First-principles data

According to LDA, CdSiCS (P3m1) has a computed band gap of 0.52 eV. At the PBEsol level, luzonite-type InGa₃As₄ (+2.4% biaxial strain in (001), no Poisson relaxation) shows a mean in-plane stress, positive in tension of 3.062 GPa. At the LAK level, Ac₂ZnHg (Fm3̄m) shows a density of states within about 0.2 eV of the Fermi level of 1.014 states/eV per atom. At the r2SCAN level, ScGa₃Al₂As₆ (P3m1) (remark: doubtful: it includes the strain energy of another functional's geometry) shows a formation energy of -0.59 eV per atom. At the PW91 level, TiMoN₂F₄ (Amm2) (remark: doubtful: it includes the strain energy of another functional's geometry) shows a formation energy of -2.09 eV per atom. At the PBE0 level, WMoSe₄ (Pmmn) (-4.5% strain applied along the [001] axis) shows a computed smallest direct gap of 2.224 eV. As measured, unstrained WMoSe4 (alloy, P63/mmc) has a smallest direct gap of 1.6 eV (80 K, reflectance). At the vdW-DF-cx level, KLaSn2O6 (P4/mmm) shows a computed smallest direct gap of 1.765 eV. According to PBE, a sheet of InSe (+1.2% biaxial strain in its plane) has a mean distance to the nearest neighbour of 2.687 Å, a height between the outermost atoms of 5.325 Å, a shortest distance from Se to its first shell of neighbours of 2.687 Å and a longest distance from Se to its first shell of neighbours of 2.687 Å. According to GFN1-xTB (tight binding), bcc Nb has a longitudinal speed of sound in a polycrystal of 4.250 km/s, a transverse speed of sound in a polycrystal of 2.046 km/s and an elastic Debye temperature of 256.4 K. In the lab, Nb (Im-3m) shows a longitudinal speed of sound of 4.92 km/s (polycrystal, 293 K), a transverse speed of sound of 2100 m/s (bcc) and a Debye temperature of 276 K (bcc, calorimetric). At the PBEsol level, Ni (Fm-3m) (remark: doubtful) shows a density of 9.384 g/cm³. In experiments on it, the density is 8.8 g/cm³ (fcc, 298 K). At the MACE-MPA-0+D3(BJ) (machine-learned potential) level, GaAlN2 (P3m1) (+1.5% biaxial strain in the (0001) plane, other dimensions held) shows an energy relative to the unstrained cell of 6.796 meV/atom and a mean in-plane stress, positive in tension of 6.401 GPa. According to PBEsol, HfZr₃O₈ (Pmm2) (-1.6% strain applied along the [010] axis) has an energy relative to the unstrained cell of 2.260 meV/atom and a uniaxial stress, positive in tension of -3.949 GPa.